Formula & Symmetry & Case & Functional & Remark & Result & experiment \\
\hline
CaAgMgSi2 & I-4m2 & - & HSE & without LO-TO splitting & highest optical phonon frequency at Γ 466 cm^-1 & - \\
tetragonal Au$_{2}$CdGeTe$_{4}$ & No. 82 & - & SevenNet-l3i5 (machine-learned potential) & - & elastic stiffness coefficient c$_{44}$ 14.36 GPa; highest zone-center phonon frequency of the computed cell 185.8 cm^-1; Poisson's ratio ν$_{H}$ in the Hill approximation 0.394; longitudinal wave speed c$_{L}$ in a polycrystal 2.885 km/s; v$_{t}$ (polycrystal) 1.208 km/s; Θ$_{D}$ (elastic) 127.1 K & - \\
monoclinic TaPt$_{5}$ & No. 12 & - & vdW-DF3-opt2 & - & volume 15.5 Å3/atom & - \\
monoclinic Hf$_{2}$Nb$_{2}$PdIn & No. 6 & - & GGA-PBEsol & - & mass per unit volume 11.42 g/cm³; mean nearest-neighbour distance 2.856 Å; avg. distance from Nb to its 14 NNs 3.095 Å; avg. distance from Hf to its 14 NNs 3.095 Å & - \\
fergusonite LuNbO$_{4}$ & No. 15 & - & SCAN+rVV10 & - & volume 11.7 Å3/atom & - \\
KYS2 & P-3m1 & - & DSH & - & calculated bandgap energy 4.20 eV & KYS2 (R-3m): band gap 4.01 eV (doped, band edge in photoluminescence excitation) \\
Co3Al2Ge2 & Immm & -0.5% biaxial strain in the (100) plane & CHGNet 0.3.0 (machine-learned potential) & - & lowest zone-center optical phonon frequency (negative if imaginary) 63.76 cm^-1 & - \\
cubic Ti$_{3}$Cu & No. 225 & at the lattice parameters of Ti$_{3}$Ir & HSE & - & calculated bandgap energy 0.00 eV & - \\
orthorhombic GaAlB$_{2}$N$_{4}$ & No. 38 & - & GGA-PBEsol & - & lowest zone-center optical phonon frequency (negative if imaginary) 196.7 cm^-1; ε$_{∞}$ (isotropic average) 5.159; lattice thermal conductivity (κ$_{xx}$ + κ$_{yy}$ + κ$_{zz}$)/3 at 300 K 76.45 W/(m·K); mean κ$_{lat}$ of the monoisotopic crystal at T = 300 K 81.26 W/(m·K); directionally averaged long-wavelength refractive index 2.271 & - \\
trigonal MgBeZn$_{2}$S$_{4}$ & No. 156 & - & PBEsol+U & - & m$_{e}$* 0.24 m₀ & - \\
orthorhombic CoNiAgIr & No. 25 & - & PET-OMat-S (machine-learned potential) & - & compression modulus 156 GPa & - \\
NaScSe2 & I-42d & - & r²SCAN & doubtful: it relaxed to a cell whose proportions differ from the given one's by over 8% & volume 30.5 Å3/atom & - \\
orthorhombic YNiAg & No. 63 & at the lattice parameters of YPtAg & GGA-PBEsol & - & total EPC strength λ 0.284; average distance an electron travels between collisions at 300 K 7.931 nm & - \\
monoclinic Ga2AlInTeSe3 & Cm & +1.6% (100) biaxial strain & PET-MAD-S 1.6+D3(BJ) (machine-learned potential) & - & strain energy E$_{s}$ 3.929 meV/atom; mean in-plane stress (negative in compression) 1.418 GPa & - \\
Cu3Rh & P63/mmc & - & r²SCAN & - & ΔH$_{f}$ 0.04 eV/atom & - \\
trigonal Cd$_{6}$S$_{5}$Se & No. 157 & - & GGA-PBEsol & - & volume 25.2 Å3/atom & - \\
rhombohedral Ga$_{4}$PAs$_{2}$Sb & No. 160 & - & HSE & - & ΔH$_{f}$ -0.38 eV/atom & - \\
Zn2SnSe4 & I-4 & - & N12 & - & calculated E$_{g}$ (direct) 0.868 eV & - \\
LiTaPtZn & F-43m & - & rSCAN & - & ΔH$_{f}$ -0.46 eV/atom & - \\
orthorhombic YTaO$_{4}$ & No. 36 & - & HSE & without LO-TO splitting & highest optical phonon frequency at Γ 917 cm^-1 & YTaO4 (M fergusonite (monoclinic)): highest zone-centre phonon 825 cm⁻¹ (Raman-active modes only, Raman spectroscopy) \\
GeSi5 & I-4m2 & -2.4% uniaxial strain along [001], other dimensions held & B1WC & - & calculated E$_{g}$ (direct) 0.996 eV & - \\
hexagonal YZrPt$_{4}$Al$_{2}$ & No. 187 & - & GGA-PBEsol & - & elastic stiffness coefficient c$_{33}$ 236.7 GPa; elastic stiffness coefficient c$_{44}$ 57.60 GPa; Poisson's ratio ν$_{H}$ in the Hill approximation 0.345; longitudinal wave speed c$_{L}$ in a polycrystal 4.454 km/s; v$_{t}$ (polycrystal) 2.167 km/s; Θ$_{D}$ (elastic) 278.8 K & - \\
rhombohedral SrCO$_{3}$ & No. 160 & uniaxial strain ε = -1% along [1$\bar{1}$00] & HSE12s & - & calculated E$_{g}$ (direct) 6.883 eV; strain energy E$_{s}$ 0.495 meV/atom; σ$_{uniaxial}$ (tensile > 0) -1.221 GPa & - \\
rhombohedral Ga$_{7}$P$_{3}$As$_{3}$Sb & No. 160 & uniaxial strain ε = -1.2% along [0001] & r²SCAN & - & ⟨ε$_{⊥}$⟩ 0.223 % & - \\
monoclinic HgMoO$_{4}$ & No. 15 & (100) biaxial strain, ε = -1.2% & r²SCAN & - & lowest zone-center optical phonon frequency (negative if imaginary) 65.36 cm^-1; ε$_{∞}$ (isotropic average) 5.042; directionally averaged long-wavelength refractive index 2.245 & - \\
cubic LaInF$_{6}$ & No. 225 & - & r²SCAN & without LO-TO splitting & highest optical phonon frequency at Γ 591 cm^-1 & - \\
Cd3Zn4S7 & R3m & - & SevenNet-l3i5 (machine-learned potential) & - & elastic stiffness coefficient c$_{44}$ 16.89 GPa; Poisson's ratio ν$_{H}$ in the Hill approximation 0.350; longitudinal wave speed c$_{L}$ in a polycrystal 4.548 km/s; v$_{t}$ (polycrystal) 2.184 km/s; Θ$_{D}$ (elastic) 258.3 K & - \\
tetragonal Ru$_{5}$Ni & No. 123 & - & HSE & without LO-TO splitting & highest optical phonon frequency at Γ 254 cm^-1 & - \\
monoclinic VPb$_{2}$I$_{6}$ & No. 12 & at the lattice parameters of VSn$_{2}$I$_{6}$ & rVV10 & - & lowest zone-center optical phonon frequency (negative if imaginary) 12.17 cm^-1 & - \\
hexagonal Hf$_{4}$ZnGeC$_{2}$ & No. 187 & - & optB86b-vdW & - & ΔH$_{f}$ -0.76 eV/atom & - \\
monoclinic BaSb$_{2}$O$_{6}$ & No. 12 & - & GGA-PBEsol & - & Θ$_{D}$ (elastic) 354.4 K & - \\
monoclinic Ga$_{2}$GeTe$_{4}$ & No. 12 & - & LDA & - & volume 26.8 Å3/atom & - \\